DFT results

compound, symmetry, case, method, remark, highest Γ-point phonon frequency [1/cm], observed
CO2, Pa-3, -, LDA, without LO-TO splitting, 2410, "CO2 (alpha-CO2 (cubic), Pa-3): highest zone-centre phonon = 2344 cm⁻¹ (film, 65 K, infrared transmission spectroscopy)"
ordered SrRu2GeAs0.5P0.5, Amm2, -2% isotropic strain within the (100) plane, r²SCAN, without LO-TO splitting, 387, -
Al2VF4, I4/mmm, -, MACE-MPA-0 (machine-learned potential), without LO-TO splitting, 579, -
Cd2HgTe3, P3m1, -, r²SCAN, without LO-TO splitting, 149, -